{"formula": "monoclinic SiGe", "sg": "C2/m, monoclinic", "case": "pressure: 2 GPa", "xc": "GFN1-xTB (tight binding)", "min. optical phonon freq. at Γ (imag. as negative) [cm-1]": 59.85}
{"formula": "hexagonal Ta2NiAl3", "sg": "P6_3/mmc, hexagonal", "xc": "EAM (force field)", "remark": "doubtful: it relaxed to a cell whose proportions differ from the given one's by over 8%", "min. optical phonon freq. at Γ (imag. as negative) [cm-1]": -63.48}
{"formula": "calcium metagermanate perovskite", "sg": "Pnma, orthorhombic", "case": "under biaxial strain of -1.5% in the (100) plane", "xc": "DFT-PBEsol", "min. optical phonon freq. at Γ (imag. as negative) [cm-1]": 145.2, "direction-averaged optical dielectric constant": 4.483, "isotropically averaged refractive index n(λ → ∞)": 2.117}
{"formula": "HfPd2Au", "sg": "I4/mmm", "xc": "DFT-r2SCAN", "min. optical phonon freq. at Γ (imag. as negative) [cm-1]": 100.3}
{"formula": "hexagonal sodium peroxide (NaO)", "sg": "P6_3/mmc, hexagonal", "xc": "DFT-PBEsol", "min. optical phonon freq. at Γ (imag. as negative) [cm-1]": 99.77, "direction-averaged optical dielectric constant": 2.704, "isotropically averaged refractive index n(λ → ∞)": 1.644, "linear birefringence (e-ray index minus o-ray index)": 0.172}
{"formula": "trigonal Hf2SnSe6", "sg": "P-3m1, trigonal", "case": "(0001) in-plane biaxial strain of +1.5%, no out-of-plane cell relaxation", "xc": "r²SCAN+D3(BJ)", "min. optical phonon freq. at Γ (imag. as negative) [cm-1]": 16.07}
{"formula": "orthorhombic MgPd5", "sg": "Cmmm, orthorhombic", "case": "under biaxial strain of +1.2% in the (001) plane", "xc": "EAM (force field)", "min. optical phonon freq. at Γ (imag. as negative) [cm-1]": 92.99}
{"formula": "tetragonal Cu2HgPbS4", "sg": "I-42m, tetragonal", "case": "pressure: 1 GPa", "xc": "DFT-r2SCAN", "min. optical phonon freq. at Γ (imag. as negative) [cm-1]": 43.98}
{"formula": "rhombohedral In2Al3N5", "sg": "R3m, rhombohedral", "case": "pressure: 20 GPa", "xc": "DFT-r2SCAN", "min. optical phonon freq. at Γ (imag. as negative) [cm-1]": 53.22, "direction-averaged optical dielectric constant": 5.134, "isotropically averaged refractive index n(λ → ∞)": 2.266}
{"formula": "rhombohedral RbScIn2I6", "sg": "R3, rhombohedral", "xc": "PET-MAD-S 1.6 (machine-learned potential)", "min. optical phonon freq. at Γ (imag. as negative) [cm-1]": 24.95}
{"formula": "monoclinic ZrSnS4", "sg": "P2/m, monoclinic", "xc": "r²SCAN+D3(BJ)", "min. optical phonon freq. at Γ (imag. as negative) [cm-1]": 45.18}
{"formula": "cubic HfNiBi", "sg": "F-43m, cubic", "case": "under biaxial strain of -1.5% in the (110) plane", "xc": "DFT-r2SCAN", "min. optical phonon freq. at Γ (imag. as negative) [cm-1]": 131.3}
{"formula": "monoclinic Sc4Se3STe2", "sg": "C2, monoclinic", "xc": "DFT-PBEsol", "min. optical phonon freq. at Γ (imag. as negative) [cm-1]": 26.30}
{"formula": "rhombohedral MgZn2In2O6", "sg": "R3m, rhombohedral", "case": "under biaxial strain of +1% in the (11-20) plane", "xc": "DFT-PBEsol", "min. optical phonon freq. at Γ (imag. as negative) [cm-1]": 54.07}
{"formula": "orthorhombic tellurium dioxide (TeO2)", "sg": "Fdd2, orthorhombic", "expt.": "TeO2 (alpha, tetragonal paratellurite, P41212): electronic permittivity 5.38 (single crystal, along c, 300 K, FT-IR reflectance); TeO2 (phase not stated): refractive index 2.26 (at 633 nm, circularly polarised light)", "xc": "DFT-PBEsol", "min. optical phonon freq. at Γ (imag. as negative) [cm-1]": 138.8, "direction-averaged optical dielectric constant": 5.062, "isotropically averaged refractive index n(λ → ∞)": 2.250}
{"formula": "BeS", "sg": "P-3m1", "case": "-3% biaxial strain in the (0001) plane", "xc": "HSE06+D3", "min. optical phonon freq. at Γ (imag. as negative) [cm-1]": 176.8}